Simulation summary

orthorhombic Cs2TiTe3 [Cmcm, no. 63]; r2SCAN+rVV10; mean atomic volume 41.8 Å^3/atom
AcRuSi [P4/nmm]; r²SCAN; mean atomic volume 23.8 Å^3/atom
Ca2Ru3O8 [R3m]; r²SCAN; mean atomic volume 12.6 Å^3/atom
rhombohedral Y2Te2S [R-3m, no. 166]; rev-vdW-DF2; mean atomic volume 29.8 Å^3/atom
orthorhombic AgHF2 [Amm2, no. 38]; r²SCAN; mean atomic volume 12.9 Å^3/atom
cubic Fe3Pt [Pm-3n, no. 223]; BEEF-vdW; mean atomic volume 13.5 Å^3/atom; vs lab value: Fe3Pt (Pm-3m): volume = 12.97 Å³/atom (diffraction)
monoclinic NaAg3Th2O6 [C2/m, no. 12]; r²SCAN; mean atomic volume 18.4 Å^3/atom
orthorhombic CaTi4Sn3O12 [Pmmn, no. 59]; r²SCAN; mean atomic volume 13.8 Å^3/atom
rhombohedral Zr16N17 [R-3m, no. 166]; r²SCAN; mean atomic volume 12.5 Å^3/atom
OsInGa2 [P42nm]; r2SCAN+rVV10; mean atomic volume 19.4 Å^3/atom
K3W4O12 [Im-3m]; r²SCAN; mean atomic volume 12.4 Å^3/atom
monoclinic BiMg2AlMo6O24 [Pc, no. 7]; r²SCAN; mean atomic volume 16.5 Å^3/atom